Simulation summary

According to r2SCAN+rVV10, Co1 Fe1 Si1 W1 [#216] (on the lattice of NbFeCoSi) has a net magnetization of 0.71 μB per atom. At the vdW-DF-cx level, Ta2FeCoNi4 [Cmmm] shows a net magnetization of 0.29 μB per atom. According to PBEsol+SOC, Co1 Mn1 Rh1 Ti3 [#139] has a net magnetization of 0.11 μB per atom. According to r2SCAN+D3(BJ), F5 Fr2 Rh1 [#123] has a net magnetization of 0.00 μB per atom. According to mBEEF, YCo4Ga [F-43m] has a net magnetization of 0.78 μB per atom. Experimentally, YCo4Ga (alloy, P6/mmm) has a saturation moment per atom of 0.7167 μB (4 K, magnetisation to 9 T). According to r2SCAN+rVV10, Ca1 Fe1 O1 S1 [#4] (+2.4% biaxial strain in the (100) plane, other dimensions held) has a net magnetization of 0.00 μB per atom. According to HSE06, As1 Ba1 Fe1 O6 [#149] (on the lattice of BaRuAsO6) has a net magnetization of 0.33 μB per atom. According to HSE06, Co6 Hf1 Sn3 Zr2 [#71] has a net magnetization of 0.56 μB per atom. At the PBEsol+SOC level, CuC<sub>4</sub>N<sub>2</sub>H<sub>4</sub>Cl<sub>2</sub> [#12] (at 3 GPa) shows a net magnetization of 0.08 μB per atom. At the mBJ level, CrAlCl6 [R-3] shows a net magnetization of 0.38 μB per atom. According to TASK, Dy1 O6 V2 [#162] has a net magnetization of 0.44 μB per atom. At the LDA level, MnPbAl2 [I4/mmm] shows a net magnetization of 0.83 μB per atom. At the optB88-vdW level, 2H-vanadium diselenide [#194] shows a net magnetization of 0.31 μB per atom. At the PBEsol level, Ag1 Ca2 Fe1 O6 [#148] shows a net magnetization of 0.33 μB per atom. At the LDA+U level, H6 Mn2 Sr1 [#191] shows a net magnetization of 0.83 μB per atom. According to r2SCAN+rVV10, Co2Si [Fm-3m] (+1% biaxial strain in the (001) plane) (remark: doubtful) has a net magnetization of 0.32 μB per atom. At the optB88-vdW level, Mn3 N1 [#182] (remark: not the ground state) shows a net magnetization of 0.63 μB per atom. At the WC level, Cr1 O6 Sr2 Ta1 [#87] (remark: not the ground state) shows a net magnetization of 0.30 μB per atom. According to HSE06, wolframite-type nickel molybdate (-2% biaxial strain in the (001) plane) (remark: not the ground state) has a net magnetization of 0.33 μB per atom. According to LDA, Ga2 Mn1 Ni3 [#164] has a net magnetization of 0.60 μB per atom. At the r²SCAN level, Al3 Fe4 Mn2 Sn3 [#44] shows a net magnetization of 1.12 μB per atom. According to LDA, Co4 Nb1 Ni1 [#216] has a net magnetization of 0.55 μB per atom. At the OFR2 level, Mg1 Ni1 O2 [#123] shows a net magnetization of 0.50 μB per atom. At the HSEsol level, MnSeF [P3m1] shows a net magnetization of 1.33 μB per atom. At the HSE12 level, 1T-vanadium disulfide (+3.38% shear strain between [11-20] and [0001]) shows a net magnetization of 0.33 μB per atom. At the r²SCAN level, NaCoF6 [R-3] (on the lattice of NaIrF6) shows a net magnetization of 0.25 μB per atom. At the LDA level, Co1 La1 Ni1 P2 [#119] (+2% biaxial strain in the (001) plane) shows a net magnetization of 0.13 μB per atom. At the HSE06 level, 1T-MnSe2 [P-3m1] shows a net magnetization of 1.00 μB per atom. In the lab, MnSe2 (P-3m1) shows a saturation moment per atom of 1.3 μB (monolayer, film, approximate, MBE-grown on GaSe-seeded GaAs). According to HSE06, Co2 Sb2 Ta1 V1 [#115] has a net magnetization of 0.33 μB per atom. At the LDA level, Fe1 Mn2 Ti3 [#123] shows a net magnetization of 0.00 μB per atom. At the MS-B86bl level, D019 Fe<sub>3</sub>Ga (-1.6% biaxial strain in the (10-10) plane) shows a net magnetization of 1.70 μB per atom. According to HSE06, Nb3 Ni1 [#223] (on the lattice of Nb3Pt) has a net magnetization of 0.00 μB per atom.